Computed values

With HSE06, we obtain for Zr$_2$FeGe (P2$_1$/m) (remark: doubtful: it relaxed to a cell whose proportions differ from the given one's by over 8%) a volume of 18 Å³ per atom.

Calculations on ordered Mg$_{0.25}$Zn$_{0.75}$S$_{0.5}$Se$_{0.5}$ (R3m) with MS0 (remark: doubtful: the cell isn't fully relaxed) yield a volume of 22 Å³ per atom.

With r2SCAN+D3(BJ)-ATM, we obtain for NaReCl$_6$ (R$\bar{3}$) a volume of 26 Å³ per atom.

With r²SCAN, we obtain for Ag2Rh5 (I4/mmm) (+1% uniaxial strain along [001]) a volume of 15 Å³ per atom.

Calculations on BeHg$_3$S$_4$ (I$\bar{4}$2m) with PBEsol yield a volume of 22 Å³ per atom.

Calculations on B$_5$N$_2$As$_3$ (R3m) (under an applied pressure of 3 GPa) with PET-OMat-S (machine-learned potential) yield a volume of 11 Å³ per atom.

Experiment gives Ta2C (P-3m1) a volume of 13.77 Å³/atom (293 K, diffraction). With r2SCAN+SOC, we obtain for ditantalum carbide (Fd$\bar{3}$m) a volume of 14 Å³ per atom.

With r2SCAN-L, we obtain for Ta2W7 (P-3m1) a volume of 16 Å³ per atom.